Calculated properties

formula & symmetry & case & observed & theory & result \\
\hline
HfSeH2 & R3m, No. 160 & in the unit cell of HfSH2 & - & PBEsol0 & theoretical minimum direct band gap 1.745 eV \\
InSbO3 & R3m, No. 160 & - & - & r2SCAN+rVV10 & cell volume per atom 15.5 Å³/atom \\
Ba3ZnN2O & P4/mmm & - & - & PBEsol & cell volume per atom 21.6 Å³/atom \\
CuAlO2 & C2/m, No. 12 & - & - & PBEsol & elastic stiffness c44 38.30 GPa; Poisson's ratio (Hill) 0.304; longitudinal wave velocity of the polycrystalline aggregate 7.552 km/s; polycrystalline transverse sound velocity 4.011 km/s; Debye temperature (elastic) 620.9 K \\
Ti6O & P-31m & -1% uniaxial strain along [11-20] & unstrained Ti6O (P-31m): volume = 15.43 Å³/atom (diffraction) & GFN1-xTB (tight binding) & cell volume per atom 15.8 Å³/atom \\
Rb4AuI3 & Cmmm & at 2 GPa & - & r²SCAN & largest Au–ligand distance in the first coordination shell 3.421 Å; volume change -12.28 % \\
V4Rh & C2/m, No. 12 & - & - & r²SCAN & average DOS within approximately ±0.2 eV of the Fermi level 0.786 states/eV per atom \\
LiIn2SbS2 & I-4m2 & - & - & PET-OMat-S (machine-learned potential) & cell volume per atom 27.4 Å³/atom \\